Simulation summary

crystal  symmetry  functional  remark  V/N [Å³ per atom]  experiment
C6 Mo2 Ti3 W1  No. 12  PET-OMat-S (machine-learned potential)  -  10.3  -
1T-HfTe₂  No. 164  r²SCAN+D3(BJ)  -  30.7  -
Fe1 Ta6 V1  No. 139  PET-OMat-S (machine-learned potential)  -  16.7  -
Er1 F1 S1  No. 129  MACE-MPA-0 (machine-learned potential)  not the ground state  16.1  volume 15.94 Å³/atom (diffraction)
Ag2 Bi2 Sr1  No. 129  MACE-MPA-0 (machine-learned potential)  -  29.1  -
Cr2 La3 N6  No. 139  DFT-r2SCAN  doubtful  13.5  -
Co1 Ir10 Ni1  No. 8  PET-OMat-S (machine-learned potential)  -  14.1  -
Ba6Sr5Ca  C2/m  DFT-r2SCAN  -  59.6  -
NaCl-type ZrAs  -  DFT-r2SCAN  -  20.4  ZrAs (P63/mmc): volume 20.16 Å³/atom (diffraction)
cubic CdO2  Pa-3  MACE-MPA-0 (machine-learned potential)  -  13.0  -
Pd1 Ta3  No. 65  DFT-PBEsol  -  16.8  -
K2 S1 Sr2 Te2  No. 71  DFT-HSE06  -  37.0  -
Br6 Mg1 Sn1  No. 148  MACE-MPA-0 (machine-learned potential)  -  30.3  -
Cd1 O2 Rb2  No. 60  DFT-r2SCAN  -  21.3  -
Ga6Te5Se  Cm  HSE06+D3  -  29.8  -
Ag1 Cu1 Ir2 Ni12  No. 65  MACE-MPA-0 (machine-learned potential)  -  11.9  -
Bi3 Li4 Sb1 Sr4  No. 107  DFT-PBEsol  -  28.1  -
Nb1 S1 Te1  No. 10  rev-vdW-DF2  -  22.7  -
Bi1 N1 O1 Th2  No. 119  LAK  -  22.6  -
Ru5Co3  P3m1  PET-OMat-S (machine-learned potential)  -  12.8  -
chalcopyrite AgAlSe₂  -  DFT-r2SCAN  -  24.6  volume 23.83 Å³/atom (diffraction)
orthorhombic LuFeO₃  No. 62  DFT-PBEsol  doubtful  10.2  volume 10.94 Å³/atom (diffraction)
As1 Cd2 Ge1 P3 Sn1  No. 1  DFT-r2SCAN  -  24.7  -
As1 Ga1  No. 136  CHGNet 0.3.0 (machine-learned potential)  -  25.0  As1 Ga1 (F-43m): volume 22.59 Å³/atom (diffraction)